Calculated properties

Crystal & Symmetry & System & Method & Remark & Result & observed \\
\hline
cesium hexafluoroaurate (CsAuF6) & #148 & -2% (10-10) biaxial strain & vdW-DF-C09 & - & volume 15.3 Å³/atom & - \\
GeSi2 & #164 & +1% (0001) biaxial strain & Tersoff (force field) & - & volume 21.2 Å³/atom & - \\
In3Ga2As2Sb3 & #160 & - & HSE06 hybrid DFT & - & theoretical band gap 0.00 eV & - \\
Ba2Sb2O7 & #74 & - & r2SCAN meta-GGA & - & lowest optical phonon at the zone centre (negative if imaginary) 41.96 cm⁻¹ & - \\
Zn2Mg2SeTe3 & R3m & +1% uniaxial strain along [11-20] & DFT (PBEsol) & without LO-TO splitting & highest zone-center phonon frequency 287 cm-1 & - \\
Ca3MgO & #221 & - & HSE06 hybrid DFT & doubtful: it includes the strain energy of another functional's geometry & formation energy -1.13 eV/atom & - \\
ZnCd4S2Se3 & R3m & - & DFT-LDA & - & theoretical band gap 0.41 eV & - \\
tantalum nitride (TaN) & #189 & -0.8% (0001) biaxial strain & DFT (PBEsol) & - & volume 11.1 Å³/atom & unstrained TaN (P-62m): volume = 11.34 Å³/atom (diffraction) \\
SrCaO4 & #5 & - & MACE-MPA-0 (machine-learned potential) & - & formation energy -2.10 eV/atom & - \\
Ta4AlGe & I422 & - & PET-MAD-S 1.6 (machine-learned potential) & - & lowest optical phonon at the zone centre (negative if imaginary) 93.98 cm⁻¹ & - \\
SrSn2Te3 & #164 & - & HSE06 hybrid DFT & - & theoretical band gap 1.07 eV & - \\
Mg2CuGaTe4 & #121 & - & MS2 & - & formation energy -0.56 eV/atom & - \\